Q: What does PBE give for a (11-20) slab of tantalum(III) nitride (~9 Å thick)?
A: The workfunction is 4.4 eV.

Q: What does PBEsol give for a (001) slab of monoclinic GeSiTi in No. 15 (film thickness 8.6 Å)?
A: The workfunction is 3.9 eV.

Q: What does LDA give for a sheet of HfTiSe4 in C2/m (1 layer)?
A: The workfunction is 5.6 eV.

Q: What does optB86b-vdW give for a (010) slab of monoclinic GeSiTaTi in No. 8 (film thickness 7.1 Å)?
A: The workfunction is 4.4 eV.

Q: What does PBE give for a (11-20) slab of hexagonal titanium diboride (film thickness 10.6 Å)?
A: The workfunction is 4.7 eV.
Measurements on TiB2 (P6/mmm) find a work function of 4.1 eV (298 K).

Task: estimate the rev-vdW-DF2 result for a sheet of Ni2SSe in P4mm (3 layers) (remark: doubtful).
Answer: workfunction 4.8 eV

Task: estimate the LDA result for an ultrathin sheet of orthorhombic tantalum molybdenum selenide TaMoSe4 in No. 59 (number of layers: 2).
Answer: workfunction 5.7 eV

Task: estimate the PBEsol result for the (001) surface of RuO2 in P42/mnm (4.6 Å film).
Answer: workfunction 4.4 eV
In experiments on RuO2 (P42/mnm), the work function is 5 eV.

Q: What does PBEsol give for a (010) slab of orthorhombic platinum palladium nickel silicide PtPd2Ni3Si3 in No. 38 (film thickness 15.9 Å)?
A: The workfunction is 4.7 eV.

Q: What does PBEsol give for a (010) slab of MnP-type nickel monogermanide (film thickness 5.2 Å)?
A: The workfunction is 4.6 eV.

Task: estimate the r²SCAN result for a B_C center in a sheet of carbon (+2% in-plane biaxial strain, 5.56% B doping) (remark: doubtful).
Answer: workfunction 5.4 eV

Q: What does PBEsol give for a (110) slab of L10 NiPt (film thickness 7.6 Å)?
A: The workfunction is 5.4 eV.

Q: What does LDA give for a (11-20) slab of trigonal intermetallic NiZnGaBi in No. 156 (film thickness 6.1 Å)?
A: The workfunction is 4.7 eV.

Q: What does PBE give for a (11-20) slab of rhombohedral C2GeSi in No. 160 (film thickness 7.9 Å)?
A: The workfunction is 4.6 eV.

Q: What does PBE+D4 give for the (11-20) surface of Au3AgIn in P3m1 (9.2 Å film)?
A: The workfunction is 4.6 eV.

Task: estimate the PBEsol result for a (100) slab of tetragonal intermetallic Ca2Au2Pb in No. 127 (film thickness 7.9 Å).
Answer: workfunction 3.3 eV

Task: estimate the PBEsol result for a (10-10) slab of hexagonal hafnium(III) nitride in No. 194 (film thickness 10.8 Å).
Answer: workfunction 3.8 eV
Experimentally, HfN (Fm-3m) has a work function of 3.7 eV.

Task: estimate the PBEsol result for a (001) slab of cubic metallic silver in No. 225 (film thickness 6.1 Å).
Answer: workfunction 4.5 eV
Experimentally, the (001) surface of Ag (Fm-3m) has a work function of 4.64 eV (fcc, single crystal, (001) face).

Task: estimate the PBE result for the (010) surface of TiSi in Cmmm (4.1 Å film).
Answer: workfunction 3.7 eV

Q: What does PBE give for a sheet of TaNbPdS6?
A: The workfunction is 5.5 eV.

Q: What does r²SCAN give for a (100) film of In6Al (about 12 Å thick, with Sn for the outermost In)?
A: The workfunction is 4.1 eV.

Q: What does PBEsol give for a (110) slab of tetragonal titanium tantalum oxide TiTaO4 in No. 109 (film thickness 4.7 Å)?
A: The workfunction is 4.3 eV.

Task: estimate the optB86b-vdW result for a (100) slab of tetragonal cobalt hafnium silicide Co2HfSi2 in No. 139 (film thickness 3.7 Å).
Answer: workfunction 4.8 eV

Q: What does PBEsol give for a (111) slab of bcc elemental iron (film thickness 8.9 Å)?
A: The workfunction is 4.1 eV.
In the lab, it shows a work function of 4.81 eV ((111) face).

Q: What does PBEsol give for a (110) slab of fluorite-type Al2Cu in No. 225 (film thickness 6.1 Å)?
A: The workfunction is 4.6 eV.

Q: What does LDA give for a (100) slab of orthorhombic tungsten cobalt boride W2CoB2 in No. 71 (film thickness 6.3 Å)?
A: The workfunction is 5.0 eV.

Task: estimate the PBE result for the (100) surface of BaCuRuAs2 in I-4m2 (6.2 Å film).
Answer: workfunction 3.2 eV

Q: What does PBEsol give for the (110) surface of RuAl2 in I4/mmm (17.7 Å film)?
A: The workfunction is 4.5 eV.

Q: What does PBE give for the (11-20) surface of FePd in P-6m2 (5.4 Å film)?
A: The workfunction is 4.4 eV.

Q: What does r²SCAN give for a (010) slab of orthorhombic intermetallic Mg2Bi in No. 38 (film thickness 7.1 Å)?
A: The workfunction is 3.9 eV.

Task: estimate the LDA result for a (001) slab of niobium monoboride (around 8 angstroms thick, outermost niobium swapped out for molybdenum).
Answer: workfunction 4.2 eV

Q: What does vdW-DF2 give for the (11-20) surface of HfAuGa in P-6m2 (8.9 Å film)?
A: The workfunction is 4.5 eV.